Computed values

Crystal  Symmetry  System  expt.  Theory  Remark  Result
In5GaAl2O12  P1  -  -  DFT-PBEsol  without LO-TO splitting  highest phonon wavenumber at q = 0 (without LO–TO splitting) 690 cm⁻¹
V4C2As3P  Pm, no. 6  -  -  rVV10  -  mean separation ⟨d⟩ between arsenic and its 3 closest neighbors 2.639 Å; mean separation ⟨d⟩ between phosphorus and its 3 closest neighbors 2.485 Å
TaV2N  C2/m, no. 12  -  -  PBEsol+DMFT  -  largest long-lived d-shell local moment in the paramagnetic state 0.145 μB; largest instantaneous d-shell magnetic moment 1.803 μB; QP mass enhancement 1.242
WSSe  P-3m1, no. 164  biaxially strained by -0.8% in the (0001) plane  -  rev-vdW-DF2  -  V/N 19.0 Å3/atom
InP  P42/mnm, no. 136  -  InP (F-43m): refractive index 3.45 (at 918 nm); InP (cubic, F-43m): electronic permittivity 9.6  DFT-r2SCAN  doubtful  mean electronic dielectric constant ε∞ 8.968; orientationally averaged refractive index in the long-wavelength limit 2.995
AuBiW2O8  P-1, no. 2  -  -  rVV10  -  computed band gap 1.93 eV
Fe2PtPd  P4/mmm, no. 123  biaxially strained by +1.6% in the (001) plane  -  PBEsol+DMFT  -  computed band gap 0.00 eV
LaFeSi2  C2/m  -  -  PBEsol+DMFT  -  largest long-lived d-shell local moment in the paramagnetic state 0.395 μB; largest instantaneous d-shell magnetic moment 1.728 μB; QP mass enhancement 1.357
I8BrCl3  P1, no. 1  biaxially strained by -0.75% in the (100) plane  -  r²SCAN+D3(BJ)  -  first-shell I bond distance (max.) 3.607 Å; strain component in the direction normal to (100) 0.564 %
Sr2CoO2Cl2  I4/mmm  -  -  DFT-r2SCAN  -  heat of formation -2.44 eV atom⁻¹
Nb2VCN2  Amm2, no. 38  -  -  DFT-r2SCAN  -  V/N 10.3 Å3/atom
Ca2Sn3  Immm  -  -  HISS  -  DOS within ~0.2 eV of EF 0.411 states/eV per atom
Ba2CrVSO5  I4mm, no. 107  -  -  OFR2  not the ground state  magnetic moment 0.30 Bohr magnetons per atom
LiCd2GaO4  I-42m, no. 121  -  -  DFT-PBEsol  -  heat of formation -1.51 eV atom⁻¹
Sc2O2S  P-3m1, no. 164  -  Sc2O2S (P63/mmc): volume 13.43 Å³/atom (diffraction)  DFT-r2SCAN  -  V/N 13.6 Å3/atom
KCaI2Br  Cmcm  -  -  DFT-PBEsol  -  εs 7.0
In2B2PSb3  R3m, no. 160  -  -  DFT-PBEsol  -  lowest optical-branch frequency at the BZ center (negative for an imaginary mode) 23.28 cm⁻¹
CoGe2  Fm-3m, no. 225  -  -  optB88-vdW  -  lowest optical-branch frequency at the BZ center (negative for an imaginary mode) 165.8 cm⁻¹
Al6P2As3Sb  P3m1, no. 156  -  -  PET-MAD-S 1.6 (machine-learned potential)  -  K0 69 GPa
TaNbCuAl3  R3m  -1% uniaxial strain along [1-100]  -  DFT-PBEsol  -  strain energy 1.379 meV atom⁻¹; uniaxial stress (tension positive) -2.980 GPa
Sr4CuAu  P4/mmm, no. 123  -  -  DFT (LDA)  -  computed band gap 0.00 eV
Li2AcInSe3S  Cm, no. 8  -  -  r²SCAN+D3(BJ)-ATM+SOC  -  heat of formation -1.56 eV atom⁻¹
Na2HOBr  P21/m  -  -  r²SCAN+D4  -  εs 6.4
WRh2Al  P4/mmm, no. 123  -  -  RPA@r²SCAN  -  heat of formation -0.60 eV atom⁻¹
Sr2SiF8  C2/m, no. 12  uniaxially strained by +3% along [001], zero transverse strain  -  DFT (LDA)  -  strain energy 5.765 meV atom⁻¹; uniaxial stress (tension positive) 4.393 GPa
Au5Sn  C2, no. 5  -  Au5Sn (R32): volume 17.88 Å³/atom (diffraction)  mBEEF  -  V/N 17.8 Å3/atom
Sr2Y2O5  C2/m, no. 12  -  -  DFT-HSE06  -  heat of formation -3.26 eV atom⁻¹
ZrTi2Se6  R-3, no. 148  -  -  PBEsol+DMFT  -  largest long-lived d-shell local moment in the paramagnetic state 0.039 μB; largest instantaneous d-shell magnetic moment 1.460 μB; QP mass enhancement 1.065
SnPbSi2O8  Cmmm  -  -  DFT-PBEsol  -  lowest optical-branch frequency at the BZ center (negative for an imaginary mode) 82.20 cm⁻¹
4H-SnS2  P63mc  -  -  PET-MAD-S 1.6+D3(BJ) (machine-learned potential)  -  V/N 22.9 Å3/atom
Mg3ZnO4  P-43m  at 16 GPa  -  WC  -  V/N 10.9 Å3/atom
ordered InP0.4As0.2Sb0.4  I-4m2, no. 119  -  -  PET-MAD-S 1.6 (machine-learned potential)  without LO-TO splitting  highest phonon wavenumber at q = 0 (without LO–TO splitting) 303 cm⁻¹